Computed values

- hcp Hf (P63/mmc): DFT-PBE mean atomic volume 22.4 Å³ per atom; vs expt.: volume = 22.35 Å³/atom (diffraction)
- Sr₂ZrNbO₆ (#87), -2.4% biaxial strain in the (100) plane: DFT (LDA) mean atomic volume 12.7 Å³ per atom
- CdF₂ (#152): PBEsol+D3(BJ) mean atomic volume 12.6 Å³ per atom; vs expt.: CdF2 (Fm-3m): volume = 13.03 Å³/atom (diffraction)
- SrAu₅ (#191), -1.5% uniaxial strain along [0001]: DFT (LDA) mean atomic volume 20.4 Å³ per atom; vs expt.: unstrained SrAu5 (P6/mmm): volume = 21.10 Å³/atom (diffraction)